Experimentally, SrF2 (Fm-3m) has a volume of 15.54 Å³/atom (diffraction). PET-OMAD-S (machine-learned potential) predicts that fluorite-type strontium fluoride has a volume of 16 Å³ per atom. PBEsol predicts that Zr2N2S (P-3m1, no. 164) (at a pressure of 4 GPa) has a change in volume of -2.226 %. PET-OMAD-S (machine-learned potential) gives Ru2NbTa (P4/mmm, no. 123) a formation energy of -0.3 eV per atom. MACE-MPA-0 (machine-learned potential) predicts that Zr3MoAl2N2 (P3m1) has a shear modulus (Hill average) of 70.50 GPa, a Young's modulus (Hill average) of 180.6 GPa, an elastic constant C11 of 215.0 GPa, an elastic constant C12 of 79.33 GPa, an elastic constant C13 of 104.6 GPa and an elastic constant C33 of 234.0 GPa. PET-MAD-S 1.6+D3(BJ) (machine-learned potential) predicts that GePbC2 (P-4m2, no. 115) has a shear modulus (Hill average) of 85.14 GPa, a Young's modulus (Hill average) of 209.8 GPa, an elastic constant C11 of 273.9 GPa, an elastic constant C12 of 31.49 GPa, an elastic constant C13 of 91.07 GPa and an elastic constant C33 of 201.3 GPa. PBEsol gives matlockite-type PbFI a bulk modulus of 20 GPa. PBEsol predicts that Co2HfSi2 (I4/mmm) has a calculated band gap of 0.0 eV. Measurements on AlH3 (R-3c) at ambient pressure find an optical gap of 3.72 eV (powder, UV-vis diffuse reflectance absorption edge). revPBE+D3(BJ) gives alpha-aluminum hydride (at a pressure of 5 GPa) a calculated smallest direct gap of 3.463 eV.